With hybrid DFT (HSE06), we obtain for Pb<sub>5</sub>ZnSe<sub>6</sub> in C2/m (uniaxial strain ε = +1% along [001]) a calculated minimum vertical band gap of 1.185 eV.

With DFT (LDA), we obtain for CTl<sub>4</sub>Cl<sub>6</sub>O in R3m a calculated minimum vertical band gap of 0.910 eV.

Calculations on Se in C222<sub>1</sub> (under uniaxial strain of +1% in the [100] direction, other dimensions fixed) with GW (G0W0 from PBE) yield a calculated minimum vertical band gap of 1.950 eV. In experiments on unstrained Se (P3221), the smallest direct gap is 1.95 eV (at an unstated temperature).

With RS-DDH, we obtain for C<sub>2</sub>N<sub>2</sub>Te<sub>2</sub> in P2<sub>1</sub>2<sub>1</sub>2<sub>1</sub> (pressure: 4 GPa) a calculated minimum vertical band gap of 3.206 eV.